Simulation summary

1. defect chalcopyrite zinc aluminum telluride: HSEsol ΔEf -0.58 eV atom⁻¹
2. FeNiRh3Sn in I4/mmm: DFT-r2SCAN ΔEf -0.25 eV atom⁻¹
3. NbF4 (niobium(IV) fluoride) in I4/mmm: DFT-r2SCAN ΔEf -3.23 eV atom⁻¹
4. europium lead phosphide (EuPb2P2) in P63/mmc: r2SCAN+rVV10 ΔEf -0.63 eV atom⁻¹
5. Gd2NI3 in C2/m: r2SCAN+rVV10 ΔEf -1.69 eV atom⁻¹
6. rubidium manganese iodide (Rb2MnI6) in P-3m1: DFT-PBE ΔEf -0.80 eV atom⁻¹
7. potassium sodium gadolinium fluoride (K2NaGdF6) in Fm-3m: DFT-r2SCAN ΔEf -3.49 eV atom⁻¹
8. MnTiI2Cl2 in P2/m: r2SCAN+U+rVV10 ΔEf -1.34 eV atom⁻¹
9. cesium gold antimonide (Cs3Au3Sb2) in Cmcm: DFT-r2SCAN ΔEf -0.58 eV atom⁻¹
10. ZrCuZn intermetallic in P4122: DFT-r2SCAN ΔEf -0.25 eV atom⁻¹
11. rubidium sodium magnesium hydride (RbNaMg2H6) in P4/mmm: r2SCANh ΔEf -0.30 eV atom⁻¹
12. uranium iron silicide (U2Fe3Si) in P63/mmc: DFT-r2SCAN ΔEf -0.22 eV atom⁻¹
13. potassium gold hydride (K3AuH5) in I4/mcm: DFT-r2SCAN ΔEf -0.20 eV atom⁻¹
14. LiAg2O2 in P2/m: DFT-r2SCAN ΔEf -0.64 eV atom⁻¹
15. Hg2O in P3112: r2SCAN+rVV10 ΔEf -0.27 eV atom⁻¹
16. BaCu2O2 in C222: DFT-PBEsol ΔEf -1.34 eV atom⁻¹
17. gadolinium titanium vanadium boride (GdTiVB6) in Pmma: DFT-PBE ΔEf -0.80 eV atom⁻¹
18. Na4SiO4 (tetrasodium silicate) in P-421c: DFT-PBE ΔEf -2.02 eV atom⁻¹; vs measured: Na4SiO4 (P-1): formation enthalpy -503.5 kcal/mol, or -2.426 eV/atom (298 K)
19. Cr2WMoO8 in C2: DFT-r2SCAN ΔEf -2.15 eV atom⁻¹
20. lithium iron fluoride (LiFeF4) in Pbcn: r2SCAN+U ΔEf -2.83 eV atom⁻¹
21. SrEuZr2O6 in R32: r2SCAN+rVV10 ΔEf -3.63 eV atom⁻¹
22. Pd2In intermetallic in I4/mmm: DFT-r2SCAN ΔEf -0.50 eV atom⁻¹; vs measured: Pd2In (Pnma): formation enthalpy -181.2 kJ/mol (powder, 320 K, liquid-tin solution calorimetry)
23. WMn6Ir6 intermetallic in I4/mmm: DFT-r2SCAN ΔEf -0.42 eV atom⁻¹
24. sodium strontium antimonide (NaSrSb) in Pnma: DFT-PBE ΔEf -0.84 eV atom⁻¹
25. Au3Cl3F4 in P-1: r2SCAN+rVV10 ΔEf -0.76 eV atom⁻¹
26. Li3WO3F3 in P21/m: r2SCAN+rVV10 ΔEf -2.77 eV atom⁻¹
27. K2CdO2 in Pbcn: DFT-PBE ΔEf -1.14 eV atom⁻¹
28. HoAl intermetallic in Pbcm: DFT-PBE ΔEf -0.42 eV atom⁻¹
29. Cs2BaPuO6 in Fm-3m: DFT-r2SCAN ΔEf -2.31 eV atom⁻¹
30. iron aluminum silicide (Fe3Al2Si4) in Cmcm: DFT-PBE ΔEf -0.43 eV atom⁻¹
31. SnSO4 (tin(II) sulfate) in P21/m: r2SCAN+rVV10 ΔEf -1.50 eV atom⁻¹; vs measured: SnSO4 (Pnma): formation enthalpy -887 kJ/mol
32. manganese iron chloride (Mn3Fe2Cl12) in R-3: r2SCAN+rVV10 ΔEf -1.40 eV atom⁻¹